Computed values

[DFT (r2SCAN)] ordered LaP0.8Sb0.2 (Immm): ρ_calc = 5.322 g/cm3, average distance from each atom to its closest neighbor = 3.031 Å, lattice parameter a = 4.341 Å, unit-cell edge length b = 6.191 Å, lattice constant c = 21.83 Å, avg. NN distance at the P site (6 neighbors) = 3.063 Å
[r²SCAN+rVV10] MnMg2IBr5 (Cm), spins ferromagnetic: volume per atom = 28 Å³/atom
[rVV10] SiMnSe4 (C2/m), -1% biaxial strain in the (100) plane: density of states within about 0.2 eV of the Fermi energy = 0.251 states/eV per atom, spin polarisation of the electronic states near the Fermi level = -4.25 %, highest spin magnetic moment among all atomic sites = 2.832 μ_B, E(ε) − E(0) = 1.540 meV/atom, half-trace of the in-plane stress tensor (compression negative) = -1.087 GPa
[hybrid DFT (HSE06)] Fe4S5 (Cmcm) (remark: doubtful: the result may owe much to the strain of another method's geometry): net magnetic moment μ = 0.9 Bohr magnetons per atom
[DFT (r2SCAN)] Mn2Pb2STe3 (C2/m) (remark: not the ground state): avg. NN distance at the Mn site (6 neighbors) = 2.936 Å
[hybrid DFT (HSE06)] Na2SrMnP2O8 (P-3m1): net magnetic moment μ = 0.4 Bohr magnetons per atom
[DFT (PBEsol)] Pd4Mo (R-3m): density of states within about 0.2 eV of the Fermi energy = 1.209 states/eV per atom, shear modulus (VRH average) = 63.82 GPa, E_VRH = 174.5 GPa, elastic stiffness constant C11 = 319.9 GPa, elastic stiffness constant C12 = 212.0 GPa, elastic stiffness constant C13 = 129.5 GPa
[DFT (PBEsol)] SrCuMg2F8 (Cmmm): formation energy from the elements = -3.1 eV/atom
[DFT (r2SCAN)] NiCu2O2 (C2/c), spins up-down-up-down: highest spin magnetic moment among all atomic sites = 1.522 μ_B, magnetic energy difference E − E(FM start) = 18.86 meV per Ni atom
[HISS+SOC] CrMo3C2N2 (P3m1): computed band gap = 0.0 eV
[DFT (PBEsol)] Mn3FeCo4 (P4/mmm): elastic stiffness constant C44 = 142.0 GPa, ν (Hill average) = 0.277, polycrystalline longitudinal elastic wave velocity vl = 6.626 km/s, aggregate shear-wave velocity VS = 3.683 km/s, θD from the mean sound velocity = 547.4 K
[optB86b-vdW] Pb4Ge3Sn (Cmm2), +1% biaxial strain in the (100) plane: density of states within about 0.2 eV of the Fermi energy = 0.299 states/eV per atom
[hybrid DFT (HSE06)] ordered V3Sn0.5Si0.5 (Pm-3): computed band gap = 0.0 eV
[DFT (r2SCAN)] Cu3AuPd (C2/c): density of states within about 0.2 eV of the Fermi energy = 0.289 states/eV per atom
[SG4] AlPt5Ti4 (P4/mmm): density of states within about 0.2 eV of the Fermi energy = 0.834 states/eV per atom
[DFT (PBEsol)] SnCo2V (Fm-3m): volume per atom = 13 Å³/atom [lab value: volume 13.46 Å³/atom (diffraction)]
[MS1] Ca5SrTe6 (C2/m) (remark: doubtful): effective mass of electrons = 0.37 m0
[DFT (r2SCAN)] Nb2Cu2O7 (C2/m): net magnetic moment μ = 0.2 Bohr magnetons per atom
[DFT (PBEsol)] orthorhombic Sr2Si (Pnma): volume per atom = 32 Å³/atom [lab value: volume 33.35 Å³/atom (diffraction)]
[PET-OMat-S (machine-learned potential)] Mo5Nb (Cmmm): minimum optical phonon frequency ω_min at the Γ point (imaginary modes negative) = 160.3 cm-1
[DFT (r2SCAN)] AlAgSTe (I2_12_12_1): hole effective mass (harmonic mean over directions) = 0.510 m0
[DFT (r2SCAN)] La2Sn2O7 (Fd-3m): effective mass of electrons = 0.36 m0
[rev-vdW-DF2] ordered BaSi0.25Ge0.75 (Cm), +1.6% uniaxial strain along [010]: computed band gap = 0.0 eV
[HSE06+BSE] rutile-type zirconium oxide (P4_2/mnm): refractive index at λ = 589 nm from the Bethe–Salpeter equation = 2.303 [lab value: ZrO2 (cubic, Fm-3m): refractive index 2.18 (at 589 nm, cubic zirconia)]